First-principles data

Crystal; Space group; Case; experimental value; Method; Remark; Result
NiAs-type MnSe; -; (0001) biaxial strain, ε = -2%; -; DFT-PBE; without LO-TO splitting; highest Γ-point phonon frequency 194 cm^-1
AlOCl; Pmmn, orthorhombic; -1% uniaxial deformation along [100]; -; PBE+D3(BJ); -; "ΔE vs. the undeformed cell 0.934 meV atom⁻¹; tension-positive uniaxial stress -1.892 GPa"
MoReS2Se2; Pm, monoclinic; (001) biaxial strain, ε = -1.2%; -; PBE+D3(BJ); -; "longest Se–neighbour distance in the first coordination sphere 2.566 Å; ε_zz (z normal to the (001) plane) 0.647 %"
MgLu2S4; I-42d; -; -; PW91; doubtful: it includes the strain energy of another functional's geometry; energy difference ΔE with respect to the I41/amd phase 133.5 meV atom⁻¹
AlF3; Pm-3m; +2% biaxial strain in the (001) plane; -; DFT (LDA); doubtful; directionally averaged hole effective mass (harmonic mean) 2.253 m_e
LiPtGa2; Fm-3m, cubic; -; volume 13.87 Å³/atom (diffraction); DFT-PBEsol; -; volume per atom 14.1 Å^3/atom
TaTiC; P3m1, trigonal; -; -; PET-OMat-S (machine-learned potential); -; bulk modulus K 184 GPa
KNaTaNbO6; Pmmm, orthorhombic; -; -; rSCAN; doubtful: it includes the strain energy of another functional's geometry; formation energy -2.80 eV per atom
InGaAl2N4; Pm; -1% biaxial strain in the (001) plane; -; DFT-PBE; -; volume per atom 12.0 Å^3/atom
ScGaN2; C2/m; +3% biaxial strain in the (001) plane; -; DFT-PBE; -; "longest Sc–neighbour distance in the first coordination sphere 2.285 Å; ε_zz (z normal to the (001) plane) -2.404 %"
Ni3Sn2Sb2; C2/m, monoclinic; (001) biaxial strain, ε = +2%; -; PET-OMat-S (machine-learned potential); -; "ΔE vs. the undeformed cell 5.622 meV atom⁻¹; mean in-plane stress (negative in compression) 2.425 GPa"
Cs2SnBrI5; I4mm; -; -; DFT (LDA); -; formation energy -1.32 eV per atom
WNiSi2; P4/mmm, tetragonal; -; -; MACE-MPA-0 (machine-learned potential); -; min. optical phonon freq. at Γ (imag. as negative) 59.29 cm^-1
In2AlGaSe6; Cm, monoclinic; -; -; DFT-PBE; -; formation energy -0.55 eV per atom
Al4Se3S; P3m1, trigonal; -; -; PET-MAD-S 1.6+D3(BJ) (machine-learned potential); -; "shear modulus (VRH average) 18.36 GPa; modulus of elasticity (Hill average) 46.09 GPa; C11 104.5 GPa; C12 28.80 GPa; C13 8.80 GPa; C33 32.39 GPa"
LaLu3S4; Pm-3m, cubic; -; -; DFT-PBE; doubtful; density of electronic states g(E) within roughly 0.2 eV on either side of the Fermi level 0.460 states/eV per atom
NiPd; P-6m2, hexagonal; -; -; MACE-MPA-0 (machine-learned potential); -; volume per atom 13.4 Å^3/atom
CoSiO3; R-3, rhombohedral; -; -; PBE+U; -; "lattice parameter along the a axis 4.784 Å; length of lattice vector c 13.94 Å"
RuPdSn8; I-4c2; -; -; SevenNet-0 (machine-learned potential); -; formation energy -0.20 eV per atom
Sc3YAlN5; R3m, rhombohedral; -; -; MACE-MPA-0 (machine-learned potential); -; volume per atom 11.5 Å^3/atom
InGaP2; P3m1; -; -; RPBE; doubtful: it includes the strain energy of another functional's geometry; formation energy -0.30 eV per atom
HfZrTi2O8; C2/m; -; -; r2SCAN+D3(BJ); -; electron band mass 1.27 m_e
LaRu3Si2; P6/mmm, hexagonal; -; a = 5.676, c = 3.558 Å (powder XRD at room temperature); DFT-PBEsol; -; "lattice parameter along the a axis 5.609 Å; length of lattice vector c 3.593 Å; calculated density 8.451 g/cc; mean nearest-neighbor separation 2.555 Å; minimum first-shell distance around Si 2.419 Å; longest Si–neighbour distance in the first coordination sphere 2.419 Å"
HfTiV2O8; Cmm2, orthorhombic; +1.2% uniaxial deformation along [100]; -; MACE-MPA-0 (machine-learned potential); -; "ΔE vs. the undeformed cell 1.217 meV atom⁻¹; tension-positive uniaxial stress 2.954 GPa"
Ba2VNbO6; P4/mmm, tetragonal; +1.5% uniaxial deformation along [001]; -; MACE-MPA-0 (machine-learned potential); -; "ΔE vs. the undeformed cell 1.272 meV atom⁻¹; tension-positive uniaxial stress 1.957 GPa"
YNbO4; P-4m2; -; -; DFT (LDA); doubtful; electron band mass 0.58 m_e
Al3NP2; C222, orthorhombic; -1% uniaxial deformation along [100]; -; DFT-PBEsol; -; "longest P–neighbour distance in the first coordination sphere 2.358 Å; mean lateral strain ε_lat 0.341 %"
Hf2NbO6; P-3m1; -; -; DFT-PBEsol; -; formation energy -3.13 eV per atom
Mo2ZrN3; P-3m1, trigonal; -; -; DFT-PBE; -; volume per atom 10.7 Å^3/atom
AgCuCoSn; R3m, rhombohedral; -; -; PET-OMat-S (machine-learned potential); without LO-TO splitting; highest Γ-point phonon frequency 195 cm^-1
Ba2CaTi3O9; Amm2, orthorhombic; (001) biaxial strain, ε = +0.75%; -; rigid-ion Morse (force field); doubtful; "ΔE vs. the undeformed cell 1.475 meV atom⁻¹; mean in-plane stress (negative in compression) 2.507 GPa"
GeSe; -; 2D form; -; DFT-PBEsol; -; calculated band gap 0.85 eV